Calculated properties

DFT-r2SCAN run on LuFrTe2 (P63/mmc, hexagonal) (remark: without LO-TO splitting) finished: highest optical phonon frequency at Γ = 154 cm-1
DFT-PBEsol run on B4N2PAs (R3m, rhombohedral) (remark: without LO-TO splitting) finished: highest optical phonon frequency at Γ = 1061 cm-1
DFT-PBEsol run on CdPO2Cl (P21/m, monoclinic) (remark: without LO-TO splitting) finished: highest optical phonon frequency at Γ = 804 cm-1
optB88-vdW run on Ga3AgBa (I4mm, tetragonal) (remark: without LO-TO splitting) finished: highest optical phonon frequency at Γ = 173 cm-1
DFT-PBEsol run on AlCdSiN3 (P21, monoclinic), +1.5% biaxial strain in the (100) plane (remark: without LO-TO splitting) finished: highest optical phonon frequency at Γ = 872 cm-1
DFT-PBEsol run on RbP3 (I4/mcm, tetragonal) (remark: without LO-TO splitting) finished: highest optical phonon frequency at Γ = 783 cm-1
DFT-PBEsol run on hexagonal YSi2 (remark: without LO-TO splitting) finished: highest optical phonon frequency at Γ = 417 cm-1
DFT (LDA) run on Hg3As2I2 (C2/m), at 1 GPa (remark: without LO-TO splitting) finished: highest optical phonon frequency at Γ = 225 cm-1
PET-OMAD-S (machine-learned potential) run on Al2PAs (C2/m, monoclinic) (remark: without LO-TO splitting) finished: highest optical phonon frequency at Γ = 443 cm-1
DFT-PBEsol run on Mg2LiInS4 (I-42m) (remark: without LO-TO splitting) finished: highest optical phonon frequency at Γ = 369 cm-1
DFT-r2SCAN run on V3W2 (Fmmm, orthorhombic) (remark: without LO-TO splitting) finished: highest optical phonon frequency at Γ = 277 cm-1
DFT (LDA) run on Ni2B (I4/mcm), at 6 GPa (remark: without LO-TO splitting) finished: highest optical phonon frequency at Γ = 529 cm-1
SevenNet-l3i5 (machine-learned potential) run on WHf2N (Immm, orthorhombic) (remark: without LO-TO splitting) finished: highest optical phonon frequency at Γ = 519 cm-1
rVV10 run on TeAsCl (P3m1, trigonal) (remark: without LO-TO splitting) finished: highest optical phonon frequency at Γ = 228 cm-1
DFT-PBEsol run on CdMg2S2Se (R3m), at 2 GPa (remark: without LO-TO splitting) finished: highest optical phonon frequency at Γ = 351 cm-1
DFT-PBEsol run on AuSb (P21/m) (remark: without LO-TO splitting) finished: highest optical phonon frequency at Γ = 138 cm-1
DFT-r2SCAN run on PbGe2Si3N8 (R-3m) (remark: without LO-TO splitting) finished: highest optical phonon frequency at Γ = 859 cm-1
DFT-PBEsol run on AgCdZr6 (Pm-3, cubic) (remark: without LO-TO splitting) finished: highest optical phonon frequency at Γ = 231 cm-1
DFT-PBEsol run on K4CsH5 (C2/m, monoclinic), -1.5% biaxial strain in the (001) plane (remark: without LO-TO splitting) finished: highest optical phonon frequency at Γ = 759 cm-1
DFT-PBEsol run on Al4Rh (R-3m, rhombohedral) (remark: without LO-TO splitting) finished: highest optical phonon frequency at Γ = 374 cm-1
PBE0+SOC run on Sr4N2HI (R-3m, rhombohedral) (remark: without LO-TO splitting) finished: highest optical phonon frequency at Γ = 752 cm-1
DFT-PBEsol run on LuZrPd2Sb2 (P-3m1), on the lattice of LaZrPd2Sb2 (remark: without LO-TO splitting) finished: highest optical phonon frequency at Γ = 177 cm-1
DFT-r2SCAN run on InTe (Fm-3m), +3% shear strain between [001] and [110] (remark: without LO-TO splitting) finished: highest optical phonon frequency at Γ = 83 cm-1
DFT-PBEsol run on TaAlBa2O6 (Fm-3m, cubic) (remark: without LO-TO splitting) finished: highest optical phonon frequency at Γ = 782 cm-1
MACE-MPA-0 (machine-learned potential) run on GaPtCa2O6 (R-3, rhombohedral), at 16 GPa (remark: without LO-TO splitting) finished: highest optical phonon frequency at Γ = 757 cm-1
DFT-PBEsol run on HgSc2Se2Te2 (C2) (remark: without LO-TO splitting) finished: highest optical phonon frequency at Γ = 279 cm-1
DFT-r2SCAN run on Bi2AgAu3 (I4/mmm, tetragonal) (remark: without LO-TO splitting) finished: highest optical phonon frequency at Γ = 127 cm-1
PET-OMat-S+D3(BJ) (machine-learned potential) run on Sb2O3 (P21/c), -2.4% biaxial strain in the (010) plane (remark: without LO-TO splitting) finished: highest optical phonon frequency at Γ = 616 cm-1; vs lab value: unstrained Sb2O3 (Pccn): highest zone-centre phonon 683 cm⁻¹ (by Raman scattering)
DFT-HSE06 run on AgRb2Br3Cl (Amm2, orthorhombic) (remark: without LO-TO splitting) finished: highest optical phonon frequency at Γ = 236 cm-1
DFT-r2SCAN run on Ba4GeP (P4/mmm, tetragonal), +5.4% shear strain between [110] and [001] (remark: without LO-TO splitting) finished: highest optical phonon frequency at Γ = 189 cm-1
PET-OMat-S (machine-learned potential) run on WPbO4 (I41/a, tetragonal), on the lattice of CaWO4 (remark: without LO-TO splitting) finished: highest optical phonon frequency at Γ = 883 cm-1; vs lab value: unstrained WPbO4 (scheelite, I41/a): highest zone-centre phonon 906 cm⁻¹ (300 K, Raman scattering)
DFT-PBEsol run on BiZnAsSe (R3m, rhombohedral) (remark: without LO-TO splitting) finished: highest optical phonon frequency at Γ = 230 cm-1